Simulation summary

According to HSE, Li2MgGa in Fm-3m (remark: without LO-TO splitting) has a highest Γ-point phonon frequency of 360 cm-1.
At the HSE level, HgMgP4Sn2 in I-4 (+0.8% uniaxial strain along [001]) shows an atomic volume of 25.2 A^3/atom.
At the GGA-PBEsol level, Cd2HgS4Zn in P3m1 shows a direction-averaged hole mass mh (harmonic mean) of 0.239 m₀, a modulus of rigidity (Hill average) of 19.26 GPa, a Young's modulus (Voigt–Reuss–Hill average) of 52.47 GPa, a c11 of 87.13 GPa and a c12 of 51.11 GPa.
According to vdW-DF-cx, AsGa3NP in P3m1 (at 15 GPa) has a theoretical energy gap of 0.00 eV.
According to PET-MAD-S 1.6 (machine-learned potential), MgPt3 in Fmmm has an atomic volume of 15.4 A^3/atom. In the lab, MgPt3 (P4/mmm) shows a volume of 14.00 Å³/atom (diffraction).
According to WC, CuLa in P6_3/mmc (on the lattice of LaIr) has a theoretical energy gap of 0.00 eV.
According to BEEF-vdW, Te2Zr in R-3m (+1% biaxial strain in the (0001) plane, other dimensions held) (remark: without LO-TO splitting) has a highest Γ-point phonon frequency of 199 cm-1.
At the r²SCAN level, AlF6Sb in R-3 shows a density of 4.029 g/cm³, an avg. NN distance rNN of 1.861 Å, a lattice parameter c of 13.99 Å and a mean distance between the antimony site and the 6 closest atoms of 2.213 Å.
According to r²SCAN, CdSc2Ag in P4/mmm (on the lattice of CdY2Ag) has a N(E) within ~0.2 eV of EF of 0.857 states/eV per atom and a Fermi velocity averaged over the Fermi surface of 3.617 10⁵ m/s.
According to GGA-PBEsol, BiCsLi4RbSb in Pmm2 (remark: without LO-TO splitting) has a highest Γ-point phonon frequency of 386 cm-1.
At the r²SCAN level, F6RhZn in R-3 (+2.4% biaxial strain in the (0001) plane) shows a lowest optical phonon frequency at Γ (imaginary shown as negative) of 128.1 cm-1.
According to vdW-DF3-opt1, anticotunnite Li2O (+1.2% biaxial strain in the (001) plane) has an energy relative to the unstrained structure of 1.194 meV atom⁻¹ and a half-trace of the in-plane stress tensor (compression negative) of 2.121 GPa.
At the HISS+SOC level, Li2MgI4 in Cmmm (on the lattice of Li2CdI4) shows a theoretical minimum vertical band gap of 4.550 eV.
According to GGA-PBEsol, At2Cl2Cs2Pb in I4/mmm has a me* of 0.31 m₀.
According to HSE, Pt4SSe3 in I-42m has a direction-averaged hole mass mh (harmonic mean) of 0.588 m₀ and a formation energy referenced to the P42/mmc phases of PtS and PtSe of 15.23 meV atom⁻¹.
According to SevenNet-0+D3(BJ) (machine-learned potential), AsH2O6PZr in P3 has an atomic volume of 13.4 A^3/atom.